Pt2S3Se, Te substituting for S (site 1 of 3) in a sheet, 8.33% Te | HSE06 | calculated maximum bandgap in the neighbourhood of the Fermi energy: 2.301 eV | calculated energy gap between occupied and unoccupied states: 2.301 eV
ordered ZnSe0.75Te0.25 (Amm2, No. 38), neutral selenium monovacancy (site 2 of 2), calculated in a cell of 32 atoms | HSE06 | calculated maximum bandgap in the neighbourhood of the Fermi energy: 2.130 eV | calculated energy gap between occupied and unoccupied states: 2.130 eV
In3AlAs3Sb (Pmm2) | HSE06 | calculated maximum bandgap in the neighbourhood of the Fermi energy: 0.694 eV | calculated energy gap between occupied and unoccupied states: 0.694 eV
RbTaP2O8 (C2/m), neutral P vacancy, 36-atom cell | DD-r²SCANH | calculated maximum bandgap in the neighbourhood of the Fermi energy: 3.378 eV | calculated energy gap between occupied and unoccupied states: 3.330 eV | net spin magnetization integrated over the cell: 3 μ_B | largest atomic spin magnetic moment: 0.679 μ_B
AgFeI4 (I-4, No. 82), neutral iron monovacancy, calculated in a cell of 30 atoms | revM06 (remark: not the ground state; doubtful) | calculated maximum bandgap in the neighbourhood of the Fermi energy: 1.503 eV | calculated energy gap between occupied and unoccupied states: 1.503 eV
Mo4SSe3Te4 (P1), neutral Se-on-Mo antisite (next to 2 S, 2 Se and 2 Te), 24-atom cell | HSE06 | calculated maximum bandgap in the neighbourhood of the Fermi energy: 0.283 eV | calculated energy gap between occupied and unoccupied states: 0.200 eV
Ba3ZnO4 (R-3c), neutral Ba vacancy, 32-atom cell | DD-RSH-CAM (remark: doubtful) | calculated maximum bandgap in the neighbourhood of the Fermi energy: 2.748 eV
ZnIn2SiO6 (R-3, No. 148), gallium substituting for zinc, on 1 of 4 sublattice sites | HSE06 | calculated maximum bandgap in the neighbourhood of the Fermi energy: 3.063 eV | calculated energy gap between occupied and unoccupied states: 0.000 eV
2H-cuprous aluminate (P63/mmc, No. 194), sodium substituting for copper, dopant: Na, 25% | r²SCAN | calculated maximum bandgap in the neighbourhood of the Fermi energy: 2.388 eV | calculated energy gap between occupied and unoccupied states: 2.388 eV
LiBaBi (P63/mmc, No. 194) | r²SCAN+SOC | calculated maximum bandgap in the neighbourhood of the Fermi energy: 0.445 eV | calculated energy gap between occupied and unoccupied states: 0.445 eV
wurtz-stannite MgCu2SiS4 | vdW-DF2 | calculated maximum bandgap in the neighbourhood of the Fermi energy: 1.310 eV | calculated energy gap between occupied and unoccupied states: 1.310 eV; vs experiment: optical gap 3.2 eV (at an unstated temperature, by diffuse reflectance)
LaTiNO2 (P1, No. 1), arsenic substituting for oxygen (site 6 of 8), dopant: As, 12.5% | PBEsol (remark: doubtful) | calculated maximum bandgap in the neighbourhood of the Fermi energy: 0.381 eV
CrPO5 (Cc, No. 9) | HSEsol | calculated maximum bandgap in the neighbourhood of the Fermi energy: 3.336 eV | calculated energy gap between occupied and unoccupied states: 3.336 eV | largest atomic spin magnetic moment: 0.900 μ_B
Hf3ZrS2Se6 (P3m1, No. 156) | PBEsol | calculated maximum bandgap in the neighbourhood of the Fermi energy: 0.229 eV | calculated energy gap between occupied and unoccupied states: 0.229 eV
InGa2TeSe2 (P3m1, No. 156) | MS0 | calculated maximum bandgap in the neighbourhood of the Fermi energy: 0.511 eV | calculated energy gap between occupied and unoccupied states: 0.511 eV
Cu4TiTe4 (I-42m, No. 121) | HSE06 | calculated maximum bandgap in the neighbourhood of the Fermi energy: 1.619 eV | calculated energy gap between occupied and unoccupied states: 1.619 eV
Cd3Sn3WO12 (R3) | DSH | calculated maximum bandgap in the neighbourhood of the Fermi energy: 3.860 eV | calculated energy gap between occupied and unoccupied states: 3.860 eV
CaH2ZnSiO5 (Cc), neutral Si vacancy, 40-atom cell | PBEsol (remark: doubtful) | calculated maximum bandgap in the neighbourhood of the Fermi energy: 1.550 eV
3R-gallium(II) selenide | TASK | calculated maximum bandgap in the neighbourhood of the Fermi energy: 2.173 eV | calculated energy gap between occupied and unoccupied states: 2.173 eV; vs experiment: band gap 2.0 eV
1T-TiS2 (P-3m1) | HISS | calculated maximum bandgap in the neighbourhood of the Fermi energy: 0.953 eV | calculated energy gap between occupied and unoccupied states: 0.953 eV; vs experiment: band gap 0.17 eV (1T)
ordered Sn0.3125Ge0.625Si0.0625 (P3m1, No. 156) | HSE06 | calculated maximum bandgap in the neighbourhood of the Fermi energy: 0.378 eV | calculated energy gap between occupied and unoccupied states: 0.378 eV
Al2NP (Pmc21, No. 26) | MS0 | calculated maximum bandgap in the neighbourhood of the Fermi energy: 1.147 eV | calculated energy gap between occupied and unoccupied states: 1.147 eV
Na2SVO4F3 (P-1), neutral O vacancy (site 1 of 4), 44-atom cell | HSE06 (remark: doubtful) | calculated maximum bandgap in the neighbourhood of the Fermi energy: 3.176 eV
CaB2S4 (Cc, No. 9), neutral boron monovacancy (3-fold site), calculated in a cell of 42 atoms | DSH (remark: doubtful) | calculated maximum bandgap in the neighbourhood of the Fermi energy: 2.067 eV
Se2S (P21, No. 4), chlorine substituting for selenium (site 2 of 2), on 1 of 24 sublattice sites | GW (G₀W₀@r²SCAN) | calculated maximum bandgap in the neighbourhood of the Fermi energy: 1.348 eV | calculated energy gap between occupied and unoccupied states: 1.126 eV
In3AlP3As (Cm, No. 8) | HSEsol | calculated maximum bandgap in the neighbourhood of the Fermi energy: 1.646 eV | calculated energy gap between occupied and unoccupied states: 1.646 eV
Cs4CdNi3F12 (R-3m, No. 166), iron substituting for nickel (site 1 of 2), on 1 of 6 sublattice sites | r²SCAN (remark: doubtful: the run may have ended in a false, metastable or unconverged electronic or spin state) | calculated maximum bandgap in the neighbourhood of the Fermi energy: 2.714 eV | calculated energy gap between occupied and unoccupied states: 0.000 eV
RbKAgP (Amm2), Cs substituting for Rb, 1 in 8 | HLE17 | calculated maximum bandgap in the neighbourhood of the Fermi energy: 1.748 eV | calculated energy gap between occupied and unoccupied states: 1.748 eV
AgCu2PS4 (Pmn21, No. 31) | HSE06 | calculated maximum bandgap in the neighbourhood of the Fermi energy: 2.426 eV | calculated energy gap between occupied and unoccupied states: 2.426 eV
Zn2TiO4 (zinc orthotitanate) (Fd-3m, No. 227) | DD-PBE0 | calculated maximum bandgap in the neighbourhood of the Fermi energy: 5.576 eV | calculated energy gap between occupied and unoccupied states: 5.576 eV; vs experiment: optical gap 3.56 eV (cubic inverse spinel, direct Tauc plot, phase assigned within multiphase powder, diffuse reflectance Tauc plot)
K3Ir2O6 (R-3) | r²SCAN | calculated maximum bandgap in the neighbourhood of the Fermi energy: 0.252 eV | calculated energy gap between occupied and unoccupied states: 0.061 eV
Y6RuI10 (P-1, No. 2), neutral oxygen in an interstitial position, calculated in a cell of 34 atoms | HSE06 (remark: doubtful: the cells may be in different spin or electronic states, so their differences needn't come from the stated change) | calculated maximum bandgap in the neighbourhood of the Fermi energy: 0.603 eV | calculated energy gap between occupied and unoccupied states: 0.603 eV